Fe3Co (space group P4/mmm), neutral Co vacancy, Co-rich
functional: DFT (r2SCAN)
formation enthalpy: 2.71 eV

tetragonal ZrVSi (space group P4/nmm, No. 129), (111) slab
functional: DFT-PBEsol
WF: 4.34 eV

hexagonal SrRh6Si3As (space group P-6m2, No. 187), (10-11) slab
functional: RPA, on RPBE's structures
adsorption energy of CO in the random phase approximation: -1.88 eV

realgar (As4S4) (space group P21/c)
functional: r2SCAN+rVV10
lattice energy (E_latt): 130.3 kJ mol⁻¹

PtBi2 (space group Pbca)
functional: DFT (r2SCAN)
calculated density: 12.91 g/cc
energy relative to the most stable decomposition products: -70 meV/atom
energy of cohesion: 3.69 eV/atom
DOS at EF: 0.23 per eV per atom
experiment: density 13.34 g/cm³ (pararammelsbergite, 298 K)

rhombohedral Ca2Mn2Ni15 (space group R-3m, No. 166), (10-11) slab
functional: DFT (r2SCAN)
Ead of H using r²SCAN: -0.76 eV
r2SCAN Ead(CO): -2.414 eV
difference in adsorption energy (H minus CO) at the r2SCAN level: 1.66 eV

monoclinic Sr4LaO(BO3)3 (space group Cm, No. 8)
functional: r2SCAN+rVV10
volume: 14.4 Å3/atom

orthorhombic hafnium(IV) oxide (space group Pbcn, No. 60)
functional: hybrid DFT (HSE06)
calculated direct band gap: 6.45 eV
calculated band-gap energy (incl. SOC): 6.40 eV
calculated density: 9.49 g/cc
energy relative to the most stable decomposition products: 22 meV/atom
experiment: HfO2 (monoclinic, P21/c): band gap 5.7 eV; HfO2 (phase not stated): smallest direct gap 5.9 eV, density 10.108 g/cm³ (X-ray diffraction)

rhombohedral Ba9Y2Si6O24 (space group R-3, No. 148)
functional: r2SCAN+U, at the ground state's structure
estimated EC − E_5d(Ce³⁺): 1.01 eV

tetragonal W3Si4 (space group I4/mmm, No. 139), (112) slab
functional: DFT (r2SCAN)
WF: 4.24 eV

orthorhombic sodium cobalt(II) phosphate (space group Pnma, No. 62)
functional: hybrid DFT (HSE06)
calculated band gap Eg: 4.93 eV

triclinic ordered CaGe0.875Si0.125O3 (space group P-1, No. 2)
functional: r2SCANh
magnetization M: 0.00 Bohr magnetons per atom

triclinic Li2Zn2Mo3O12 (space group P-1, No. 2)
functional: r2SCAN+U
volume: 13.5 Å3/atom

AgCd2GaS4 (space group P2)
functional: DFT (r2SCAN)
volume: 23.4 Å3/atom
experiment: AgCd2GaS4 (Pmn21): volume 23.30 Å³/atom (293 K, diffraction)

monoclinic Ag(C4H6N2S)(NO3) (space group P2_1, No. 4)
functional: r2SCAN+rVV10
calculated band gap Eg: 2.85 eV

orthorhombic Y3AgS (space group Pnma, No. 62)
functional: DFT (r2SCAN)
bulk modulus B: 67 GPa

monoclinic CsSb2O4(PO4) (space group C2/m, No. 12), neutral vacancy on the antimony sublattice, antimony-rich environment
functional: r2SCAN+rVV10
formation enthalpy: 10.32 eV

ScFeC2 (space group P4/nmm)
functional: DFT (r2SCAN)
ΔHf: -0.29 eV/atom

orthorhombic Bi2MoO6 (space group Cmce, No. 64), (111) slab
functional: r2SCAN+rVV10
remark: a learned potential puts a cut that couldn't be used 0.08 J/m² lower; the crystal distorts in a learned potential
semi-local DFT electron affinity (EA): 5.96 eV
semilocal ionization energy: 6.35 eV

Pr3ErO6 (space group R-3)
functional: hybrid DFT (HSE06)
remark: 4f levels left out
calculated direct band gap: 5.50 eV

LaNi (space group Cmcm), (010) surface, no spin
functional: r2SCAN+rVV10
WF: 2.45 eV

orthorhombic magnesium gallium sulfide (space group Imma, No. 74)
functional: DD-RSH-CAM with spin-orbit coupling
calculated Eg^dir − Eg (DD-RSH-CAM): 0.00 eV

monoclinic TlCu3Se2 (space group C2/m, No. 12)
functional: DFT (r2SCAN)
calculated density: 7.78 g/cc
energy relative to the most stable decomposition products: 20 meV/atom
energy of cohesion: 3.38 eV/atom

tetragonal YNb2Ga4 (space group I4/mmm, No. 139), (110) slab
functional: the study of adsorption in HSE06+D4 (starting from r2SCAN's structures)
adsorption energy ΔE_N calculated with HSE06+D4: -1.68 eV

BaAgP (space group P63/mmc)
functional: DFT (r2SCAN)
ΔHf: -0.89 eV/atom

rhombohedral Sc4Ti3SnO14 (space group R-3m, No. 166)
functional: DFT (r2SCAN)
volume: 11.0 Å3/atom

magnesium metagermanate ilmenite
functional: r2SCAN+rVV10
calculated density: 5.00 g/cc
energy relative to the most stable decomposition products: 0 meV/atom
energy of cohesion: 5.29 eV/atom
experiment: density 4.97 g/cm³ (ilmenite)

delafossite copper(I) gallium oxide
functional: DFT (r2SCAN)
formation energy of the most stable exchange antisite pair: 2.96 eV

monoclinic Ba2SrTeO6 (space group C2/m, No. 12)
functional: an estimate of Ce³⁺'s light (r2SCAN+U ΔSCF and a learned potential's force constants, scaled to measurement)
estimated Ce³⁺ 5d→4f emission energy: 2.94 eV

monoclinic SrGa(HAsO4)(AsO4)·2H2O (space group P2_1, No. 4), (10-1) slab
functional: r2SCAN+rVV10
E_surf: 0.72 J/m²

tetragonal lithium yttrium tetrafluoride (space group I4_1/a, No. 88)
functional: hybrid DFT (HSE06)
ΔHf: -3.94 eV/atom

orthorhombic Sr2Si (space group Pnma), (001) surface
functional: the study of adsorption in HSE06+D4 (starting from r2SCAN's structures)
remark: at this coverage
adsorption energy ΔE_H calculated with HSE06+D4: -0.37 eV